Simulation summary

[HSE06@PBE] beta-CSi(110) surface, film thickness: 9.3 Å, termination: H: ionization energy = 5.7 eV
[DFT (PBE)] SnGeO4 (Cmmm), (010) surface, 9.8 Å film: CBM depth below vacuum = 6.2 eV
[PBE+D3(BJ)] BN2Na3 (P2_1/c), point defect Ge_B, 1 of 4 replaced: computed largest energy gap near the Fermi level = 0.574 eV, computed energy gap between occupied and unoccupied states = 0.084 eV
[DFT (PBE)] PdCuSi2Ge2 (R3m), Ga substituting for Si (10-fold site), 1 in 8: lattice parameter a = 4.218 Å, cell length c = 19.88 Å, doped-site bond distance d_avg, averaged over the 10 nearest neighbours = 2.785 Å, volumetric strain based on volume per atom = 0.421 %
[WC] CdHgSr2 (Fm-3m): computed E_g = 0.0 eV
[r²SCAN+SOC] B2 AlSc (Pm-3m), point defect Pd_Al, 1 of 16 replaced: near-Fermi-level density of states (DOS, window half-width ≈ 0.4 eV) = 0.513 states/eV per atom
[PBE+D3(BJ)] Cs2HgGeCl6 (Amm2), neutral Cs vacancy, 30-atom cell: near-Fermi-level density of states (DOS, window half-width ≈ 0.4 eV) = 0.107 states/eV per atom
[r2SCAN meta-GGA] O3-CrNaO2 (remark: not the ground state): lattice parameter a = 2.992 Å, cell length c = 15.78 Å; vs measured: a = 2.975, c = 15.968 Å
[PET-OMAD-S (machine-learned potential)] SnGe2Se2Te (P3m1) (remark: without LO-TO splitting): ω_max(Γ) = 171 cm^-1
[DFT (PBEsol)] Cs2SnGeBr3Cl3 (Pmmm) (remark: doubtful: the cell and its end members may not have kept one structure): alloy formation enthalpy from the P4/mmm parent compounds Cs2SnGeBr6 and Cs2SnGeCl6 = -3.283 meV/atom
[r2SCAN meta-GGA] NbS2Se2W (Pmm2): computed E_g = 0.0 eV
[PET-OMat-S (machine-learned potential)] C2NbTa (P-6m2), point defect Mo_Nb, 1 of 9 replaced: ΔE_sub = -0.3 eV